compound & symmetry & system & theory & result & measured \\
\hline
SnPtO4 & Pnma & temperature: 300 & Boltzmann equation in r2SCAN & mean lattice thermal conductivity at 300 K by the Boltzmann equation in r2SCAN 28.85 W/(m K); mean width of the phonons, as a share of their frequency, in r2SCAN at 300 K 0.6 %; share of the lattice thermal conductivity that is tunnelling between modes at 300 K by the Boltzmann equation in r2SCAN 2.00 % & - \\
Be5Ti4Si3 & P2 & - & r2SCAN & energy of formation -0.51 eV/atom & - \\
(1 0 3)-oriented Pd2Lu3La surface & P4/mmm & - & r2SCAN & work function 3.32 eV & - \\
AlBeAsTe & P3m1 & temperature: 300, grain: 20 & r2SCAN & lattice thermal conductivity in its best direction at 300 K by the Boltzmann equation in r2SCAN 55.77 W/(m K); mean lattice thermal conductivity with one isotope of each element at 300 K by the Boltzmann equation in r2SCAN 56.70 W/(m K); share of the heat-carrying phonons' scattering that is by four-phonon collisions at 300 K by the Boltzmann equation in r2SCAN 10.6 %; free path beyond which half of the heat is carried at 300 K by the Boltzmann equation in r2SCAN 179.0 nm; lattice thermal conductivity along a at 300 K by the Boltzmann equation in r2SCAN 55.77 W/(m K); lattice thermal conductivity along b at 300 K by the Boltzmann equation in r2SCAN 55.77 W/(m K) & - \\
Y2NBr2 & P-3m1 & - & r2SCAN & ratio of the second-greatest to the greatest of the three principal plasma energies 1; share of sunlight that a flat surface absorbs 69 %; transmittance of daylight through a film 200 nm thick 18 %; plasmonic quality −ε1/ε2 at 555 nm 0.00; reflectance at 555 nm 13 %; contrast of the reflectance between polarisations at 555 nm 19 points & - \\
MgPdO3 & P21/c & - & HSE06 & theoretical least direct gap 2.97 eV & - \\
Al3B & R-3m & spin-orbit: if heavy & isotropic Eliashberg theory in r2SCAN & superconducting temperature by isotropic Eliashberg theory 0.5 K & - \\
VO2 & Pmma & - & r2SCAN+U & bulk modulus 236 GPa & VO2 (monoclinic M1, P21/c): bulk modulus = 194 GPa (single crystal, 300 K, single-crystal XRD equation of state) \\